{"formula": "C14 Laves phase Ag2K", "xc": "r²SCAN+D3(BJ)-ATM", "density of states within about 0.4 eV of the Fermi level [states/eV per atom]": 0.259}
{"formula": "AgLaSeTe", "sg": "R-3m, rhombohedral", "case": "neutral missing silver atom, 32-atom cell", "xc": "r2SCAN", "mean outward shift of the defect site's first shell of neighbours [Å]": -0.004, "largest shift of a host atom [Å]": 0.098}
{"formula": "TiPdNiSn", "sg": "F-43m", "case": "neutral Pd vacancy, 32-atom cell, from the pure elements", "xc": "PBEsol", "formation energy [eV]": 0.82}
{"formula": "Ca2Ir2GaAl intermetallic", "sg": "C2/c, monoclinic", "case": "(001)-oriented surface, 6.2 Å film", "xc": "HSE06", "calculated band gap [eV]": 0.00}
{"formula": "Bi3InS6", "sg": "Cmc21", "case": "Se substituting for S (site 1 of 4), 1 in 24", "xc": "PBEsol", "substitution energy [eV]": 0.18}
{"formula": "RbCaVCl6", "sg": "P312", "xc": "PET-OMat-S (machine-learned potential)", "elastic constant C44 [GPa]": 5.96, "Poisson's ratio (Hill average)": 0.322, "longitudinal speed of sound in a polycrystal [km/s]": 3.143, "transverse speed of sound in a polycrystal [km/s]": 1.609, "elastic Debye temperature [K]": 168.9}
{"formula": "RbNa5As2 (rubidium sodium arsenide)", "sg": "P3m1, trigonal", "xc": "r2SCAN", "volume [Å³ per atom]": 28.5}
{"formula": "SrHgPb intermetallic", "sg": "Cmc21, orthorhombic", "xc": "TM", "density of states within about 0.4 eV of the Fermi level [states/eV per atom]": 0.264}
{"formula": "Ga2SSe", "sg": "R-3m, rhombohedral", "case": "neutral missing sulfur atom, 32-atom cell", "xc": "r2SCAN", "calculated widest gap near the Fermi level [eV]": 0.586, "calculated gap between filled and empty levels [eV]": 0.586}
{"formula": "HfNb2Ga2 intermetallic", "sg": "P4/mbm, tetragonal", "xc": "PET-OMAD-S (machine-learned potential)", "elastic constant C44 [GPa]": 94.14, "Poisson's ratio (Hill average)": 0.249, "longitudinal speed of sound in a polycrystal [km/s]": 5.100, "transverse speed of sound in a polycrystal [km/s]": 2.949, "elastic Debye temperature [K]": 378.3}
{"formula": "Mn3Ga intermetallic", "case": "slab model of the (10-10) surface, about 9 Å thick, with Zn for the outermost Ga", "xc": "PBEsol", "remark": "doubtful", "work function [eV]": 4.86}
{"formula": "WO3 (tungsten oxide)", "sg": "Pbcn, orthorhombic", "observed": "WO3 (phase not stated): band gap = 2.8 eV (orthorhombic)", "xc": "PBE0", "calculated widest gap near the Fermi level [eV]": 3.611, "calculated gap between filled and empty levels [eV]": 3.611}
{"formula": "ThCr2Si2-type Co2NdP2", "observed": "a = 3.891, c = 9.687 Å (295 K, powder X-ray diffraction)", "xc": "PBEsol", "lattice constant a [Å]": 3.785, "lattice constant c [Å]": 9.742, "density [g/cm³]": 7.711, "mean distance to the nearest neighbour [Å]": 2.366, "shortest distance between two atoms [Å]": 2.215}
{"formula": "HfS2Se4Te2Ti3", "sg": "Cm, monoclinic", "xc": "r²SCAN+D3(BJ)", "energy of mixing from Hf2SSe2Te and Ti2SSe2Te in the Pm structure [meV/atom]": 17.58}
{"formula": "HfZr2Pt4Sb4 (hafnium zirconium platinum antimonide)", "sg": "I-42m, tetragonal", "case": "neutral hafnium self-interstitial, 33-atom cell", "xc": "mBJ", "calculated widest gap near the Fermi level [eV]": 0.822, "calculated gap between filled and empty levels [eV]": 0.000}
{"formula": "MgSc2Co intermetallic", "sg": "P4/mmm, tetragonal", "xc": "HISS", "largest spin moment on one atom [μB]": 1.720}